Simulation summary

Sb2Te3 [Immm, no. 71]
functional: DFT (PBEsol)
cell parameter a: 4.303 angstrom
length of lattice vector b: 6.238 angstrom
lattice parameter c: 22.80 angstrom
density: 6.799 g/cm^3
average nearest-neighbour interatomic distance: 3.068 angstrom
smallest interatomic separation: 3.027 angstrom
observed: Sb2Te3 (R-3m): density 6.52 g/cm³

Ti2CN [C2/m, no. 12], (010) slab, 6.0 Å thick
functional: DFT (PBEsol)
remark: doubtful
electronic density of states near the Fermi level (within about 0.2 eV): 0.504 states/eV per atom

Mg2AlN2I [I-4m2, no. 119], neutral V_N center, 30-atom supercell
functional: DFT (PBEsol)
remark: doubtful: the moment doesn't fit the electron count, so bands are partly filled on this k-mesh
net spin magnetization integrated over the cell: 0.850 μB
largest single-site spin moment (m_max): 0.065 μB

rocksalt PbSe [Fm-3m, no. 225], (110) slab, 10.7 Å thick
functional: DFT (r2SCAN)
ionisation energy: 4.47 eV

MgNi2Ga [Fm-3m, no. 225], (110) slab, 8.3 Å thick
functional: DFT (PBEsol)
surface energy σ: 1.34 J/m²

Si, (001) thin film, ~10 Å thick, outermost Si replaced by Pb
functional: DFT (LDA)
computed bandgap energy: 0.00 eV

Zn3SeTe2 [I-4m2, no. 119], neutral V_Se center, 30-atom cell, μi = μi(pure element)
functional: DFT (PBEsol)
formation energy: 3.34 eV

Lu2LaYB16 [Pm, no. 6]
functional: MACE-MPA-0 (machine-learned potential)
polycrystalline shear modulus in the Voigt-Reuss-Hill approximation: 123.0 GPa
VRH Young's modulus: 302.9 GPa
highest Γ-point phonon frequency of the simulation cell: 1186 cm⁻¹
alloy formation enthalpy from the Pmc21 parent compounds LuLaB8 and LuYB8: 2.592 meV per atom

ordered Hf0.5Ti0.5O2 [C2/m, no. 12], Ta_Hf center, 1 in every 6 substituted
functional: DFT (PBE)
remark: doubtful: it includes the strain energy of another functional's geometry
ΔE_sub: 2.04 eV

InGa4Al2Sb7 [P1], neutral Sb vacancy (site 2 of 7), 28-atom cell
functional: DFT (PBE)
remark: doubtful
net spin magnetization integrated over the cell: 0.320 μB
largest single-site spin moment (m_max): 0.037 μB

TiSiC2 [P3m1]
functional: PET-OMAD-S (machine-learned potential)
atomic volume: 11.6 Å³ per atom

SrFe2As2 [I4/mmm], neutral Sr vacancy, 25-atom cell
functional: DFT (PBE)
remark: doubtful: the cells may be in different spin or electronic states, so their differences needn't come from the stated change
spin polarisation in the vicinity of the Fermi level: -6.26 %
net spin magnetization integrated over the cell: 0.538 μB
largest single-site spin moment (m_max): 1.093 μB

LaYAl2O6 [R32, no. 155], neutral V_O center (6-fold site), 40-atom supercell
functional: HSE06@PBE
computed maximum bandgap in the neighbourhood of the Fermi energy: 3.293 eV
computed gap between the highest occupied and lowest unoccupied levels: 2.710 eV

TiGeO4 [Cmmm], (010) surface, 12.9 Å film
functional: DFT (PBEsol)
ionisation energy: 7.79 eV

ReTcO6 [P4/mmm, no. 123], neutral Re_Tc center, 32-atom supercell
functional: DFT (PBE)
electronic density of states near the Fermi level (within about 0.4 eV): 0.257 states/eV per atom

hexagonal close-packed Rh, (10-11) slab, 10.3 Å thick
functional: RPBE
remark: doubtful: it includes the strain energy of another functional's geometry
surface energy σ: 1.80 J/m²

ordered CdTe0.5Se0.5 [P-4m2, no. 115]
functional: DFT (PBE)
remark: doubtful: it includes the strain energy of another functional's geometry
alloy formation enthalpy from the F-43m parent compounds CdTe and CdSe: 14.01 meV per atom

ZrHfSi2 [P21/m]
functional: DFT (r2SCAN)
electronic density of states near the Fermi level (within about 0.2 eV): 0.213 states/eV per atom

TaPtSi2 [Pmn21, no. 31], (100) slab, 7.0 Å thick
functional: DFT (PBE)
remark: doubtful: it includes the strain energy of another functional's geometry
surface energy σ: 1.68 J/m²

K2NaCl3 [P-3m1], neutral H interstitial, 24-atom cell
functional: HSE06@PBE
computed maximum bandgap in the neighbourhood of the Fermi energy: 3.606 eV
computed gap between the highest occupied and lowest unoccupied levels: 3.606 eV
net spin magnetization integrated over the cell: 1 μB
largest single-site spin moment (m_max): 0.236 μB

CoCdAs [P4/nmm, no. 129], (100) slab, 8.0 Å thick
functional: MACE-MPA-0 (machine-learned potential)
surface energy σ: 0.53 J/m²

HgZn2Se3 [Imm2, no. 44], (100) slab, 4.1 Å thick
functional: DFT (PBEsol)
computed lowest direct band-gap energy E_dir: 1.859 eV

Co3Tc [Pm-3m, no. 221]
functional: DFT (PBE)
direction-averaged ωp: 5.479 eV
orientationally averaged ρλ figure of merit: 5.429 10⁻¹⁶ Ω m²
mixing energy relative to Tc and Co in the Fm-3m structure: 74.14 meV per atom
Hill-averaged Poisson ratio: 0.273
longitudinal wave speed cL in a polycrystal: 6.566 km s⁻¹
transverse elastic wave velocity in the polycrystal: 3.667 km s⁻¹

ordered NaTa0.5Nb0.5O3 [R-3, no. 148], (11-20) slab, 11.1 Å thick
functional: HSE06@PBE
ionisation energy: 7.61 eV

4H-SiC [P63mc], Ga substituting for Si (site 1 of 2), 1 in 16
functional: r2SCAN+D3(BJ)
remark: doubtful: it includes the strain energy of another functional's geometry
ΔE_sub: 2.65 eV

LaSbTe [P4/nmm, no. 129], (100) slab, 4.4 Å thick
functional: PET-OMat-S (machine-learned potential)
surface energy σ: 0.46 J/m²

fcc Pd
functional: DFT (PBE)
atomic volume: 15.3 Å³ per atom
observed: volume 14.71 Å³/atom (diffraction)

ordered Ga0.5Sc0.5N [R3m, no. 160], (11-20) slab, 6.6 Å thick
functional: DFT (PBE)
remark: doubtful: it includes the strain energy of another functional's geometry
surface energy σ: 1.33 J/m²

MoNbS2Se2 [P-6m2, no. 187], Cl_Se center, doped with 25% chlorine
functional: DFT (r2SCAN)
electronic density of states near the Fermi level (within about 0.4 eV): 0.594 states/eV per atom

Ti2WSi3Ge3 [C2, no. 5]
functional: PBEsol+SOC
electronic density of states near the Fermi level (within about 0.4 eV): 0.322 states/eV per atom

ordered Sc0.5Al0.5Hf2N [P-6m2, no. 187]
functional: DFT (PBEsol)
electronic density of states near the Fermi level (within about 0.4 eV): 0.645 states/eV per atom

ordered In0.25Ga0.75Sb [P-43m, no. 215]
functional: DFT (LDA)
alloy formation enthalpy from the F-43m parent compounds InSb and GaSb: 12.06 meV per atom